With r²SCAN+rVV10, we obtain for Ga<sub>3</sub>Sb<sub>2</sub>P<sub>5</sub> (Cm, no. 8) (in the unit cell of Ga<sub>3</sub>Al<sub>2</sub>P<sub>5</sub>) (remark: doubtful: a control may not isolate what it is meant to, or may not be quite as described) an average DOS within approximately ±0.2 eV of the Fermi level of 0.113 states/eV per atom.
With r2SCAN, we obtain for beta-Ge3N4 (P63/m) (started as P63) (remark: doubtful: it includes the strain energy of another functional's geometry) a ΔE relative to P63/m of -0.01 meV per atom.
With revPBE, we obtain for LaSb<sub>5</sub>O<sub>12</sub> (R-3m, no. 166) (remark: doubtful) an orientationally averaged effective hole mass (harmonic average) of 2.669 m_0.
With r2SCAN, we obtain for alpha-BiFeO<sub>3</sub> (ε_[0001] = +3%, uniaxial) (remark: not the ground state) a largest on-site spin moment of 4.123 μB, an energy relative to the unstrained structure of 3.941 meV per atom and a σ<sub>uniaxial</sub> (tensile > 0) of 3.580 GPa. In experiments on unstrained BiFeO3 (rhombohedrally distorted perovskite, R3c), the ordered moment is 4.11 μB (single crystal, for Fe).
With PBE, we obtain for cubic SrTiO3 (Pm-3m) (-1.2% uniaxial strain along [110]) an average electron effective mass of 0.59 m_0. Experiment gives SrTiO3 (Pm-3m) an electron mass of 1.5 mₑ (a cyclotron mass, at a low temperature, by quantum oscillations, on electron-doped single crystals).
Calculations on Mg<sub>3</sub>CdZn<sub>2</sub>O<sub>6</sub> (Pm, no. 6) with PBE (remark: doubtful) yield an orientationally averaged effective hole mass (harmonic average) of 0.766 m_0.
Calculations on SnGeSi<sub>14</sub> (P-42m, no. 111) with PET-MAD-S 1.6 (machine-learned potential) (remark: without LO-TO splitting) yield a maximum zone-center phonon frequency (no LO-TO splitting) of 491 cm^-1.
Calculations on CdCl2 (R-3m) (+3% biaxial strain in the (0001) plane, other dimensions held) with revPBE+D3(BJ) (remark: doubtful) yield an orientationally averaged effective hole mass (harmonic average) of 1.431 m_0.
Calculations on Pb<sub>2</sub>SSe (R-3m, no. 166) ((0001)-plane biaxial strain: +1.5%) with PW91 yield a calculated direct band gap of 0.471 eV. In experiments on unstrained PbS0.5Se0.5 (alloy, Fm-3m), the band gap is 0.33 eV (300 K).
With PET-OMat-S (machine-learned potential), we obtain for MnPt<sub>2</sub>Co (P3m1, no. 156) (remark: not the ground state) an atomic volume of 14.2 Å3/atom.
With optB88-vdW, we obtain for BN (P6<sub>3</sub>/mmc, no. 194) ((0001)-plane biaxial strain: +2.4%) (remark: doubtful) an orientationally averaged effective hole mass (harmonic average) of 1.224 m_0.
Calculations on ZrSnS<sub>3</sub>Se (P3m1, no. 156) ((0001)-plane biaxial strain: +1.5%) with r²SCAN+rVV10 (remark: doubtful: the result may have an error that comes from the set-up or the analysis) yield an average electron effective mass of 0.60 m_0.
Calculations on AuCu2AsTe4 (P-42m) with PET-MAD-S 1.6 (machine-learned potential) yield a second-order elastic constant C<sub>44</sub> of 10.18 GPa.
Calculations on PbGeO<sub>2</sub> (Cmc2<sub>1</sub>, no. 36) (in the unit cell of SnGeO<sub>2</sub>) with rev-vdW-DF2 yield an average electron effective mass of 0.45 m_0.
Calculations on an atomically thin sheet of NbWReS<sub>6</sub> with PBE yield a CBM depth below vacuum of 4.43 eV.
Calculations on Pd<sub>2</sub>NiGe<sub>2</sub>Si (P-4m2, no. 115) with SevenNet-l3i5 (machine-learned potential) yield a lowest ω<sub>opt</sub>(Γ) (< 0 if imaginary) of 42.44 cm^-1.